| Compound | Symmetry | System | Method | Result | measured |
|---|---|---|---|---|---|
| SnCoCu₂S₄ | I-42m | - | PBE0 | local spin moment on Co 2.51 Bohr magnetons | - |
| Ba-I | - | - | vdW-DF-cx | atomic volume 57.8 Å^3/atom | volume = 62.50 Å³/atom (5 K, diffraction) |
| ZnS₂ | Pa-3 | - | PBE+D3 | length of lattice vector a 5.911 angstrom | a = 5.954 Å |
| CsGeB₃O₇ | Pna2₁ | on the r2SCAN structure | r2SCANh | theoretical minimum direct energy gap 6.45 eV | band gap = 5.76 eV |